Q: What does DFT-HSE06 give for SrGa$_{2}$S$_{4}$ (Fddd)?
A: The optical dielectric constant is 4.66.

Q: What does DFT-PBEsol give for Rh2TiSn (I4/mmm)?
A: The unit-cell edge length a is 4.086 Å and the lattice parameter c is 7.311 Å.

As measured, KBiSe2 (R-3m) has a volume of 30.22 Å³/atom (298 K, diffraction).
Q: What does r2SCAN+rVV10 give for KBiSe$_{2}$ (R-3m)?
A: The volume per atom is 30.0 Å^3/atom.

Task: estimate the r2SCAN0 result for double perovskite Cs₂TlAgBr₆.
Answer: volume per atom 34.4 Å^3/atom

As measured, SrMg3SiN4 (I41/a) has a = 11.495, c = 13.512 Å (293 K, diffraction).
Q: What does BEEF-vdW give for SrMg3SiN4 (I41/a)?
A: The unit-cell edge length a is 11.645 Å and the lattice parameter c is 13.653 Å.

Task: estimate the BEEF-vdW result for Eu2O2(SO4) (C2/c).
Answer: E$_{f}$ -2.29 eV atom⁻¹

Task: estimate the r2SCANh result for cubic Mg$_{2}$Ge.
Answer: volume per atom 21.4 Å^3/atom

Q: What does revPBE give for La4Cu6MnS10 (P-1)?
A: The spin moment at the Mn site is 4.22 μB.